With LDA, we obtain for CuAg (Pmma) a reflectance at 589 nm of 75.28 %, a refractive index at 589 nm of 0.985, an extinction coefficient at 589 nm of 3.464, a refractive index at 193 nm of 0.971 and an extinction coefficient at 193 nm of 1.433.
Calculations on Ni2Mo3O8 (P63mc) (+1% uniaxial strain along [0001]) with PBEsol (remark: doubtful: a label or description may not fit the structure that was computed) yield a density of states within about 0.4 eV of the Fermi level of 0.410 states/eV per atom, a spin polarisation near the Fermi level of -40.03 %, a largest spin moment on one atom of 1.464 μB, an energy relative to the unstrained cell of 0.335 meV/atom and a uniaxial stress, positive in tension of 1.387 GPa. As measured, unstrained Ni2Mo3O8 (hexagonal, polar honeycomb M2Mo3O8 type, P63mc) has an ordered moment of 1.47 μB (single crystal, for Ni, 2 K, single-crystal neutron diffraction).
Calculations on YLuCr₂O₈ (I4̄m2) (spins ferromagnetic) with HSE06 yield a net magnetic moment of 0.17 μB per atom.
Calculations on Cs₂KTiF₆ (Fm3̄m) (-2.25% biaxial strain in the (111) plane) with PBEsol (remark: doubtful: the cells may be in different spin or electronic states, so their differences needn't come from the stated change) yield a density of states within about 0.2 eV of the Fermi level of 0.702 states/eV per atom and an energy relative to the unstrained cell of 2.448 meV/atom.
Calculations on RuCoNi₂ (Imm2) with PBEsol yield a lattice constant a of 2.516 Å, a lattice constant b of 8.171 Å, a lattice constant c of 4.381 Å, a density of 10.23 g/cm³, a mean distance to the nearest neighbour of 2.496 Å and a shortest distance from Co to its first shell of neighbours of 2.494 Å.
Calculations on ZrNiSn (Cmcm) with PBEsol+DMFT yield a largest lasting moment of a d shell in the paramagnet of 0.056 μB, a largest instantaneous moment of a d shell of 1.040 μB and a mass enhancement of the quasiparticles of 1.085.
With PBEsol+D3(BJ), we obtain for Bi₆O₈Te (R3̄) (remark: doubtful) a hole mass (harmonic mean over directions) of 1.295 m_e.
Calculations on CrCo₅Cu₂ (I4/mmm) with BEEF-vdW (remark: doubtful) yield a net magnetic moment of 0.57 μB per atom.
Calculations on NiCu₆ (C2/m) with PBEsol+DMFT yield a calculated band gap of 0.00 eV.
Calculations on 2H-NbTe₂ (P6₃/mmc) with rVV10 yield a formation energy of -0.35 eV per atom.
Calculations on V₃MnO₈ (Cm) with PBEsol yield a density of states within about 0.4 eV of the Fermi level of 0.341 states/eV per atom, a spin polarisation near the Fermi level of 65.72 % and a largest spin moment on one atom of 3.226 μB.
With PBEsol+D3, we obtain for NaInO2 (R-3m) (-1.6% uniaxial strain along [1-100]) a volume of 12.2 Å³ per atom.
Calculations on Rb₃CrTe₄ (I4̄3m) (-1% biaxial strain in the (001) plane) with SOGGA yield a density of states within about 0.2 eV of the Fermi level of 0.508 states/eV per atom, a spin polarisation near the Fermi level of 99.81 %, a largest spin moment on one atom of 1.410 μB, an energy relative to the unstrained cell of 0.738 meV/atom and a mean in-plane stress, positive in tension of -0.302 GPa.
Calculations on Sr2MnWO6 (P21/c) (+2.4% biaxial strain in the (100) plane, other dimensions held) with PBEsol+DMFT (remark: not the ground state) yield a largest lasting moment of a d shell in the paramagnet of 4.826 μB and a largest instantaneous moment of a d shell of 4.844 μB.
With HSE06+D3, we obtain for C18H12P4 (P-1) a calculated smallest direct gap of 1.498 eV.
Calculations on VTi5Al2 (R-3m) with HISS yield a density of states within about 0.2 eV of the Fermi level of 0.328 states/eV per atom, a spin polarisation near the Fermi level of -16.31 % and a largest spin moment on one atom of 2.539 μB.
Calculations on Mg₂Ti₄CN (P3̄m1) (on the lattice of Mg2Zr4CN) with HSE06 yield a calculated band gap of 0.00 eV.
With PBEsol, we obtain for VPt (P4/mmm) an elastic Debye temperature of 448.5 K.
Calculations on ZnTe (P6₄22) (at 6 GPa) with TPSSh yield a calculated smallest direct gap of 1.641 eV. Measurements on ZnTe (cubic, F-43m) at ambient pressure find a band gap of 2.28 eV (300 K, direct).
With r²SCAN, we obtain for Sc₅InN₆ (P4/mmm) (-2% biaxial strain in the (001) plane) a lattice constant a of 3.141 Å, a lattice constant c of 13.84 Å, a density of 5.154 g/cm³, a mean distance to the nearest neighbour of 2.221 Å, a shortest distance from N to its first shell of neighbours of 2.221 Å and a longest distance from N to its first shell of neighbours of 2.401 Å.
With MACE-MPA-0 (machine-learned potential), we obtain for Ta2CuCo3Ni2 (Cmmm) (remark: without LO-TO splitting) a highest zone-center phonon frequency of 269 cm⁻¹.
Calculations on Ag₂SrSnSe₄ (I4̄2m) with r²SCAN yield a density of states within about 0.2 eV of the Fermi level of 0.018 states/eV per atom.
Calculations on Ba4Hf3O10 (I4/mmm) with PBEsol yield an elastic constant C33 of 262.0 GPa, an elastic constant C44 of 61.20 GPa, a Poisson's ratio (Hill average) of 0.266, a longitudinal speed of sound in a polycrystal of 5.627 km/s, a transverse speed of sound in a polycrystal of 3.178 km/s and an elastic Debye temperature of 425.8 K.
With N12, we obtain for Ti2Mo8AlNi (P-1) a density of states within about 0.4 eV of the Fermi level of 1.001 states/eV per atom.
With SevenNet-l3i5 (machine-learned potential), we obtain for Na₂AlBO₄ (I4̄) a shear modulus (Hill average) of 55.65 GPa, a Young's modulus (Hill average) of 140.9 GPa, an elastic constant C11 of 210.8 GPa, an elastic constant C12 of 40.24 GPa, an elastic constant C13 of 79.17 GPa and an elastic constant C33 of 110.1 GPa.
Calculations on C₁₃H₁₇F₂N₅O₂Pt (P1̄) with SevenNet-0+D3(BJ) (machine-learned potential) (remark: doubtful: it relaxed to a cell whose proportions differ from the given one's by over 8%; without LO-TO splitting) yield a highest zone-center phonon frequency of 3269 cm⁻¹.
Calculations on C₈H₅ClN₄ (P1̄) (+1% biaxial strain in the (001) plane) with CHGNet 0.3.0+D3(BJ) (machine-learned potential) yield an energy relative to the unstrained cell of 0.822 meV/atom and a mean in-plane stress, positive in tension of 0.229 GPa.
Calculations on SeO₂ (P2₁2₁2₁) (at 1 GPa) with HSE06+BSE yield a binding energy of the lowest direct exciton of 0.995 eV, an energy of the lowest bright exciton of 4.058 eV and a refractive index at 589 nm with excitons of 2.218. In experiments on SeO2 (P42/mbc) at ambient pressure, the refractive index is 1.76 (at 589 nm).
Calculations on C₂Cl₄N₃P (Cmcm) (-0.5% biaxial strain in the (001) plane) with SCAN+rVV10 (remark: doubtful) yield a mean electron effective mass of 4.92 electron masses.
With LDA, we obtain for AgScSe₂ (P3m1) (on the lattice of AgAlSe2) a hole mass (harmonic mean over directions) of 0.265 m_e.
With r²SCAN, we obtain for RuGe (P6/mmm) an elastic constant C33 of 312.9 GPa, an elastic constant C44 of 87.59 GPa and a Poisson's ratio (Hill average) of 0.391.
With MACE-MPA-0 (machine-learned potential), we obtain for GeCu₂O₄ (C2/c) (-0.5% biaxial strain in the (110) plane) (remark: doubtful: it relaxed to a cell whose proportions differ from the given one's by over 8%) a volume of 12.1 Å³ per atom.